First-principles data

## Fe2P-type CoNiP
MACE-MPA-0 (machine-learned potential) results
formation energy from the elements: -0.49 eV atom⁻¹

## ordered CaAuAs0.5P0.5 in P3m1, No. 156, shear strain of +5.4% between the [0001] and [11-20] directions
SG4 results
lowest zone-centre optic mode frequency (negative when imaginary): 24.29 cm^-1

## Nb2VAu intermetallic in Ama2, No. 40, in the Nb2VRh lattice
PBEsol+DMFT results
largest persistent d-electron local moment in the paramagnet: 0.762 Bohr magnetons
highest instantaneous on-site magnetic moment of the d electrons: 2.022 Bohr magnetons
mass enhancement factor: 1.436

## zirconium niobium phosphide (ZrNbP) in I4/mmm, No. 139
DFT-PBEsol results
elastic tensor component C33: 350.1 GPa
elastic tensor component C44: 85.37 GPa
Voigt-Reuss-Hill Poisson ratio ν_VRH: 0.322

## TiMo2Ga9 in Fmmm, on the lattice of TiMo2Al9
r2SCAN+rVV10 results
D(E) averaged from about 0.4 eV below to about 0.4 eV above EF: 0.371 states/eV per atom

## BiLuO2S in P3m1, No. 156
DFT-PBEsol results
mh* (harmonic average over directions): 0.601 m_0
G_Hill: 55.21 GPa
polycrystalline Young's modulus (Hill): 143.6 GPa
elastic tensor component C11: 179.0 GPa
elastic tensor component C12: 90.27 GPa

## AgAuIn2Te4 in Fmm2
DFT-r2SCAN results
static dielectric constant: 10.4

## BaZn intermetallic in Cmcm, No. 63
DFT-HSE06 results
calculated Eg: 0.00 eV

## Zr2Pt2GaBi intermetallic in I-42d, No. 122
DFT-r2SCAN results
calculated minimum direct band gap: 1.084 eV

## α-As2Te3 in C2/m
rVV10 results
remark: without LO-TO splitting
ω_max(Γ): 181 cm^-1
experiment: highest zone-centre phonon = 200 cm⁻¹ (alpha, monoclinic, powder, 300 K, Raman spectroscopy)

## Zr2AuZn intermetallic in Pmm2, No. 25
HSE12s+SOC results
D(E) averaged from about 0.2 eV below to about 0.2 eV above EF: 0.807 states/eV per atom
average electron speed at the Fermi level: 3.080 10⁵ m/s

## Mg2CoZn2Hg intermetallic in C2/m, No. 12
DFT-PBEsol results
Debye temperature derived from elastic moduli: 327.2 K

## potassium cadmium phosphide (KCdP) in P6_3/mmc, No. 194
PET-OMAD-S (machine-learned potential) results
G_Hill: 19.95 GPa
polycrystalline Young's modulus (Hill): 49.15 GPa
elastic tensor component C11: 92.43 GPa
elastic tensor component C12: 37.07 GPa
elastic tensor component C13: 8.95 GPa
elastic tensor component C33: 31.17 GPa

## BrFNa2 in P4/mmm, No. 123
TPSSh results
calculated Eg: 5.88 eV

## Hf2CrIn intermetallic in P4/mmm, No. 123
DFT-PBEsol results
volume per atom: 18.5 Å³ per atom

## SnBi2Se2Te2 in R3m, +1.6% biaxial strain in the (0001) plane
r2SCAN+rVV10 results
remark: without LO-TO splitting
ω_max(Γ): 164 cm^-1